DFT results

GGA-PBE run on ordered PbHf0.5Zr0.5O3 (#160), +2.4% biaxial strain parallel to (11-20), zero out-of-plane strain (remark: doubtful) finished: directional harmonic mean hole mass ⟨1/mh*⟩⁻¹ = 1.832 m₀
mBJ run on ordered Mg0.5Cd0.5PbO2 (#6) (remark: doubtful) finished: directional harmonic mean hole mass ⟨1/mh*⟩⁻¹ = 2.977 m₀
mBJ run on CdSnSiGeO7 (#1), -2.4% strain applied along the [010] axis (remark: doubtful) finished: directional harmonic mean hole mass ⟨1/mh*⟩⁻¹ = 2.215 m₀
LDA run on 2H-tungsten(IV) selenide (#194), +3% [1-100]/[0001] shear strain finished: directional harmonic mean hole mass ⟨1/mh*⟩⁻¹ = 0.837 m₀ [experiment: WSe2 (2H (Bernal-stacked) bilayer, P63/mmc): hole mass = 0.38 m_e (few layers, 2 layers, scanning SET compressibility)]
GGA-PBEsol run on Al3PAs2 (Imm2) finished: directional harmonic mean hole mass ⟨1/mh*⟩⁻¹ = 0.273 m₀
GGA-PBEsol run on β-germanium(IV) nitride, +2.4% strain applied along the [1-100] axis (remark: doubtful) finished: directional harmonic mean hole mass ⟨1/mh*⟩⁻¹ = 4.629 m₀, total energy per atom referenced to zero strain = 4.494 meV/atom
GGA-PBE run on ordered Cd0.2Zn0.8Se (#119), +2.4% biaxial strain parallel to (001), zero out-of-plane strain finished: directional harmonic mean hole mass ⟨1/mh*⟩⁻¹ = 0.187 m₀, total energy per atom referenced to zero strain = 9.127 meV/atom, average in-plane stress (tensile positive) = 2.531 GPa
r²SCAN run on PNb2VO10 (Pm) finished: directional harmonic mean hole mass ⟨1/mh*⟩⁻¹ = 4.336 m₀
r²SCAN run on β-tridymite silicon dioxide, +2.4% strain applied along the [11-20] axis (remark: doubtful) finished: directional harmonic mean hole mass ⟨1/mh*⟩⁻¹ = 1.565 m₀
GGA-PBEsol run on GaAl5PAs5 (#8) finished: directional harmonic mean hole mass ⟨1/mh*⟩⁻¹ = 0.222 m₀
revPBE run on Ba3Zr2SnO9 (#123), under 4 GPa finished: directional harmonic mean hole mass ⟨1/mh*⟩⁻¹ = 1.221 m₀
LDA run on MgZnGa4O8 (F-43m) finished: directional harmonic mean hole mass ⟨1/mh*⟩⁻¹ = 2.157 m₀
GGA-PBE run on Li2SbPO6 (R-3) finished: directional harmonic mean hole mass ⟨1/mh*⟩⁻¹ = 2.165 m₀
r²SCAN run on ordered Cd0.25Mg0.75O (#115) (remark: doubtful) finished: directional harmonic mean hole mass ⟨1/mh*⟩⁻¹ = 1.393 m₀
GGA-PBE run on ordered In0.5Ga0.5AlO3 (#146), -1% (10-10) biaxial strain (remark: doubtful) finished: directional harmonic mean hole mass ⟨1/mh*⟩⁻¹ = 1.886 m₀
GGA-PBE run on Ga7P6As (#160) finished: directional harmonic mean hole mass ⟨1/mh*⟩⁻¹ = 0.218 m₀
rev-vdW-DF2 run on Ge4SSe2Te (Pm), -0.5% uniaxial strain along [010] finished: directional harmonic mean hole mass ⟨1/mh*⟩⁻¹ = 0.827 m₀, total energy per atom referenced to zero strain = 0.096 meV/atom, applied uniaxial stress (σ > 0 for tension) = -0.253 GPa
GGA-PBE run on Si (elemental silicon) (#12), +3.6% strain applied along the [100] axis finished: directional harmonic mean hole mass ⟨1/mh*⟩⁻¹ = 0.248 m₀, total energy per atom referenced to zero strain = 10.07 meV/atom, applied uniaxial stress (σ > 0 for tension) = 4.260 GPa [experiment: unstrained Si (phase not stated): hole mass = 0.16 m_e (smallest effective mass)]
LAK run on KLaSTe (#160) finished: directional harmonic mean hole mass ⟨1/mh*⟩⁻¹ = 0.710 m₀
r²SCAN run on Ge2Sb2STe4 (#8) (remark: doubtful: the gap is so narrow that the bands may be inverted) finished: directional harmonic mean hole mass ⟨1/mh*⟩⁻¹ = 0.111 m₀
LDA run on BiCuSO (P4/nmm), on the lattice of BiCuSeO (remark: doubtful: the gap is so narrow that the bands may be inverted) finished: directional harmonic mean hole mass ⟨1/mh*⟩⁻¹ = 0.748 m₀
r²SCAN run on TiSiO4 (titanium orthosilicate) (#65) finished: directional harmonic mean hole mass ⟨1/mh*⟩⁻¹ = 1.755 m₀, polycrystalline shear modulus in the Voigt-Reuss-Hill approximation = 161.1 GPa, isotropic Young's modulus in the Voigt–Reuss–Hill (VRH) scheme = 402.8 GPa, Hill-averaged Poisson ratio = 0.251, polycrystalline longitudinal sound velocity = 10.66 km/s
r²SCAN run on ordered Ge0.25Si0.75O2 (#71), +3% [010]/[001] shear strain finished: directional harmonic mean hole mass ⟨1/mh*⟩⁻¹ = 1.341 m₀
GGA-PBE run on PbSrHf2O6 (Amm2) (remark: doubtful) finished: directional harmonic mean hole mass ⟨1/mh*⟩⁻¹ = 1.389 m₀
r2SCAN+SOC run on BiTeCl (P63mc), +0.75% uniaxial strain along [0001] finished: directional harmonic mean hole mass ⟨1/mh*⟩⁻¹ = 0.461 m₀
GFN1-xTB (tight binding) run on ZrS2 (zirconium(IV) sulfide) (#14), -1.2% (001) biaxial strain finished: directional harmonic mean hole mass ⟨1/mh*⟩⁻¹ = 0.718 m₀, total energy per atom referenced to zero strain = 1.992 meV/atom, average in-plane stress (tensile positive) = -1.266 GPa
TPSS run on InAl3O6 (R3), +1.5% biaxial strain in the (10-10) plane (remark: doubtful) finished: directional harmonic mean hole mass ⟨1/mh*⟩⁻¹ = 1.701 m₀
r²SCAN run on ordered PbHf0.5Ti0.5O3 (#25) (remark: doubtful) finished: directional harmonic mean hole mass ⟨1/mh*⟩⁻¹ = 0.577 m₀
GGA-PBEsol run on SnO (stannous oxide), 2D sheet, in-plane uniaxial ε = +4%, ⊥ shortest lattice translation, other dimensions kept constant finished: directional harmonic mean hole mass ⟨1/mh*⟩⁻¹ = 0.981 m₀, total energy per atom referenced to zero strain = 0.390 meV/atom, uniaxial membrane stress (negative in compression) = 0.234 N/m
MS2 run on Ga2Ge2O7 (#227) finished: directional harmonic mean hole mass ⟨1/mh*⟩⁻¹ = 1.531 m₀
LDA run on Mg2NCl (R-3m), +4.5% shear strain between [11-20] and [1-100] (remark: doubtful) finished: directional harmonic mean hole mass ⟨1/mh*⟩⁻¹ = 0.651 m₀
GGA-PBE run on ordered Sc0.75In0.25N (#12) finished: directional harmonic mean hole mass ⟨1/mh*⟩⁻¹ = 0.510 m₀